Computed values

B3Ba4N6Na in Im-3m, nitrogen-site oxygen (O_N), 1 in 12; r²SCAN+D4; theoretical largest E_g near the Fermi energy: 2.246 eV; theoretical highest occupied to lowest unoccupied eigenvalue gap: 0.000 eV
CuInSSe in I212121; HSE06; theoretical largest E_g near the Fermi energy: 1.059 eV; theoretical highest occupied to lowest unoccupied eigenvalue gap: 1.059 eV; vs experiment: CuInSSe (alloy, I-42d): band gap = 1.2 eV
Be2SSe4Zn3 in Cm, neutral interstitial sulfur (S_i), 30-atom cell; HSE06; theoretical largest E_g near the Fermi energy: 3.357 eV; theoretical highest occupied to lowest unoccupied eigenvalue gap: 3.357 eV
Al5PSb4 in I-4; PBEsol; theoretical largest E_g near the Fermi energy: 1.118 eV; theoretical highest occupied to lowest unoccupied eigenvalue gap: 1.118 eV
CoF6Li2Na in R3; HSE06 (remark: doubtful); theoretical largest E_g near the Fermi energy: 3.837 eV
Pb6Se4SnTe3 in Cm; HSE06; theoretical largest E_g near the Fermi energy: 0.621 eV; theoretical highest occupied to lowest unoccupied eigenvalue gap: 0.621 eV
Cl6CsInPb in P312, lead-site gold (Au_Pb), 1 in 6; PBEsol; theoretical largest E_g near the Fermi energy: 1.741 eV; theoretical highest occupied to lowest unoccupied eigenvalue gap: 0.463 eV
Al2GeO4 in Ama2, neutral germanium vacancy (V_Ge), 42-atom cell; HSE06; theoretical largest E_g near the Fermi energy: 3.651 eV; theoretical highest occupied to lowest unoccupied eigenvalue gap: 1.806 eV; cell spin magnetic moment: 0.000 μ_B; highest spin moment of any atom: 0.178 μ_B
orthorhombic dibarium silicate, silicon-site selenium (Se_Si), 1 in 4; DD-r²SCANH; theoretical largest E_g near the Fermi energy: 5.456 eV; theoretical highest occupied to lowest unoccupied eigenvalue gap: 5.456 eV
In2S5Zn2 in R3m; HSE06+D3(BJ); theoretical largest E_g near the Fermi energy: 0.923 eV; theoretical highest occupied to lowest unoccupied eigenvalue gap: 0.923 eV; vs experiment: band gap = 2.7 eV (IIIa, 300 K, direct, E perpendicular to c, absorption)
Al2Ga5InN8 in C222, neutral gallium vacancy (V_Ga) (site 2 of 3), 32-atom cell; HISS (remark: doubtful: the k-points may have missed a band edge, or a crossing of bands); theoretical largest E_g near the Fermi energy: 1.410 eV; theoretical highest occupied to lowest unoccupied eigenvalue gap: 1.410 eV
orthorhombic strontium zirconium trioxide in Pnma, oxygen-site phosphorus (P_O) (site 2 of 2), 1 in 24; HSE06; theoretical largest E_g near the Fermi energy: 1.665 eV; theoretical highest occupied to lowest unoccupied eigenvalue gap: 1.628 eV; cell spin magnetic moment: 1 μ_B; highest spin moment of any atom: 0.489 μ_B